{"formula": "C15 Cr2Ti", "case": "uniaxially strained by +0.5% along [111]", "xc": "PBEsol", "V/N [Å³ per atom]": 13.0, "measured": "unstrained Cr2Ti (P63/mmc): volume 14.05 Å³/atom (diffraction)"}
{"formula": "AgMgSc4", "sg": "P4/mmm", "xc": "r²SCAN-L", "remark": "doubtful: it includes the strain energy of another functional's geometry", "ΔEf [eV per atom]": -0.06}
{"formula": "AuAgI2", "sg": "C2/m", "xc": "B1WC", "V/N [Å³ per atom]": 31.9}
{"formula": "tantalum monoxide", "sg": "R-3m", "case": "lattice parameters set to VO values", "xc": "HSE06", "calculated VBM–CBM gap [eV]": 0.00}